Formula  Space group  Case  Method  Remark  Result  experimental value
Al6Ga2P7N  Cm  +1.5% shear strain between [001] and [010]  HSE06@PBE  -  calculated E_g (direct) 1.322 eV  -
ordered Sn₀.₂₅Si₀.₇₅  P4̄m2, No. 115  fixed GeSi₃ cell  PET-OMat-S (machine-learned potential)  -  elastic stiffness coefficient c44 50.61 GPa; Poisson's ratio from the Hill-averaged bulk and shear moduli 0.344; longitudinal sound velocity v_l (polycrystalline) 6.453 km/s; transverse elastic wave velocity in the polycrystal 3.151 km/s; θ_D^el 381.2 K  -
Ba₅Si₃  I4/mcm, No. 140  -  MS2  -  DOS within ~0.4 eV of E_F 0.539 states/eV per atom  -
AsI3  P63  on the lattice of PI3  r2SCAN+D3(BJ)  without LO-TO splitting  maximum zone-center phonon frequency (no LO-TO splitting) 210 cm^-1  unstrained AsI3 (R-3): highest zone-centre phonon = 216 cm⁻¹ (solid-state vibrational spectra)
HfSiC₂  P6₃mc, No. 186  -  DFT (PBE)  -  calculated bandgap 1.02 eV  -
NbWS2Se2  -  sheet, +1.5% biaxial strain in its plane  DFT (PBEsol)  -  avg. NN distance r_NN 2.460 Å; geometric thickness (center to center of the outermost atoms) 3.203 Å; minimum distance from S to its nearest neighbors 2.403 Å; maximum distance from S to its first-shell neighbors 2.474 Å  -
In₂GaAlSe₆  R3, No. 146  -  DFT (PBEsol)  -  volume per atom 23.1 Å³ per atom  -
InBNSb  P3m1, No. 156  -  DFT (PBEsol)  -  DOS within ~0.2 eV of E_F 0.138 states/eV per atom; Hill shear modulus 45.41 GPa; E_VRH 117.8 GPa; elastic stiffness coefficient c11 171.2 GPa; elastic stiffness coefficient c12 71.94 GPa; elastic stiffness coefficient c13 38.86 GPa  -
Pb2SSe  -  sheet  hybrid DFT (HSE06)  -  calculated bandgap 1.81 eV  -
LaVNbO6  C2  -  PBE+U  -  maximum local spin moment 1.010 μ_B  -
LuAl₃O₆  R3, No. 146  -  HSE06@PBE  -  calculated E_g (direct) 6.739 eV  -
HgCaSTe  P4/mmm, No. 123  at 1.5 GPa  PET-OMat-S (machine-learned potential)  -  volume per atom 26.6 Å³ per atom  -